We ran DFT (r2SCAN) on CFLaY [R3m] and found that its E_form is -1.70 eV atom⁻¹. When Cs₂S₂ [Immm] is calculated with hybrid DFT (HSE06), the calculated direct gap Eg^dir is 2.95 eV. We ran hybrid DFT (HSE06) on AuLi₃S₂ [P4₂/mcm] and found that its calculated energy gap is 2.66 eV. We ran vdW-DF-cx on Cl₂Ga₂Hg₃Te₅ [Amm2] and found that its net magnetic moment μ is 0.00 μB per atom. We ran DFT (r2SCAN) on H₄N₂Sr [I4₁/amd] and found that its net magnetic moment μ is 0.00 μB per atom. We ran DFT (r2SCAN) on GePtZr [Pnma] and found that its volume is 17.1 Å^3/atom. In the lab, GePtZr (Pnma) shows a volume of 16.91 Å³/atom (295 K, diffraction). We ran PBEsol with the coupling to phonons on IrTaZn [Cmcm] and found that its linear specific heat coefficient is 5.65 mJ/(mol K²). We ran r2SCAN+rVV10 on HgIO₃ [P1̄] (window: 120 230) and found that its dominant Raman peak position (120–230 cm⁻¹ window) is 143 cm⁻¹, its scattering efficiency S of the strongest band at Raman shifts from 120 to 230 cm⁻¹ is 183.2 10⁻⁹ per cm and steradian, its differential Raman cross-section per unit volume summed over all non-LO lines between 120 and 230 cm⁻¹ is 470.5 10⁻⁹ per cm and steradian, its integrated intensity of the strongest Raman peak between 120 and 230 cm⁻¹ relative to the total above 50 cm⁻¹ (LO modes excluded) is 4 % and its highest zone-centre vibrational wavenumber excluding the longitudinal-optical (LO) shift is 807 cm⁻¹. When YIn2AsSe3 [P3m1] is calculated with HSE06+D3, the calculated direct gap Eg^dir is 1.33 eV and the mass density is 5.43 g/cm3. We ran an optimally tuned hybrid (PBE-based) on Bi(HF2)3 [Pm-3] and found that its SR exact-exchange weight from optimal tuning is 41.4 % and its Wannier spread Ω of the orbital used for tuning is 0.54 Å². We ran DFT (r2SCAN) on KNa₂Nb₂O₁₄P₃ [Cc] and found that its volume is 12.9 Å^3/atom. When TiSiS [P4/nmm] is calculated with DFT (r2SCAN), the phonon-limited resistivity at 300 K along the most conductive direction (r2SCAN) is 21.32 μΩ·cm, the resistivity anisotropy ρ_max/ρ_min (r2SCAN) is 6.6, the phonon contribution to the resistivity at 77 K (Ziman formula, r2SCAN meta-GGA) is 1.83 μΩ·cm, the temperature coefficient of the phonon-limited resistivity at 300 K in r2SCAN is 0.42 % per K, the Drude relaxation time at 300 K (r2SCAN) is 31.7 fs and the intraband plasma energy at the r2SCAN level is 2.28 eV. We ran r2SCAN+rVV10 on I₁₀RuY₆ [P1̄] and found that its volume is 36.6 Å^3/atom. When Ge₂O₆Si [P3̄1m] is calculated with DFT (r2SCAN), the volume is 8.6 Å^3/atom. We ran vdW-DF-cx on AgAu₂Br₃ [Cmme] and found that its volume is 26.5 Å^3/atom. When LaLiSn [P6₃mc] is calculated with DFT (r2SCAN), the net magnetic moment μ is 0.00 μB per atom.